Simulation summary

At the MS2 level, tetragonal RhPtCu2 (P4/mmm, No. 123) shows a density of states within about 0.2 eV of the Fermi level of 1.003 states/eV per atom, a mean Fermi velocity of 3.010 10⁵ m/s, a spin polarisation near the Fermi level of -37.17 % and a largest spin moment on one atom of 0.783 μB.
According to PBEsol, monoclinic scandium tantalate (C2/c, No. 15) has a density of 7.353 g/cm³, a mean distance to the nearest neighbour of 1.945 Å, a lattice constant a of 6.741 Å, a lattice constant b of 10.55 Å, a lattice constant c of 4.926 Å and a β of the conventional cell of 131.6 °.
According to SCAN, tetragonal ordered Cs0.5Rb0.5 (P4/mmm, No. 123) (-3.6% (001) biaxial strain) (remark: doubtful: it relaxed to a cell whose proportions differ from the given one's by over 8%) has a volume of 105.8 Å³ per atom.
At the PBE level, tetragonal La3Ti2N3O4 (I-4m2, No. 119) shows a mean electron effective mass of 0.42 electron masses.
Measurements on unstrained InGaZnO4 (amorphous) find an electron mass of 0.34 m_e. At the PBE+D3(BJ) level, rhombohedral IGZO (R3m, No. 160) (+1.5% (0001) biaxial strain) shows a mean electron effective mass of 0.17 electron masses.
According to PBE, monoclinic ordered NaAl0.5In0.5Si2O6 (C2, No. 5) has a mean electron effective mass of 0.44 electron masses.
According to LDA, an ultrathin sheet of cobalt dioxide (uniaxial strain εyy = +1.6%, y in-plane and ⊥ shortest lattice vector) (remark: doubtful: the smearing may have much effect on the result) has a net magnetic moment of 0.31 μB per atom.
As measured, Mg0.5Zn0.5O (alloy) has a band gap of 4.5 eV (film). According to mBJ, rhombohedral ordered Mg0.5Zn0.5O (R-3m, No. 166) (-2% [1-100] uniaxial strain) has a computed band gap of 4.53 eV.
At the PBE level, orthorhombic Nb8C5N (Cmmm, No. 65) (-1% (010) biaxial strain) shows a density of states within about 0.4 eV of the Fermi level of 0.414 states/eV per atom.
At the HSE06@PBE level, YGaAl2N4 (P-42m) (+5.4% shear strain between [110] and [001]) shows a computed band gap of 3.01 eV.
According to LDA, tetragonal GdRu2Si2 (I4/mmm, No. 139) has a computed band gap of 0.00 eV.
Measurements on BaAl2Si2 (Pnma) find a volume of 23.16 Å³/atom (298 K, diffraction). At the PET-OMAD-S (machine-learned potential) level, orthorhombic BaAl2Si2 (Pnma, No. 62) shows a volume of 22.8 Å³ per atom.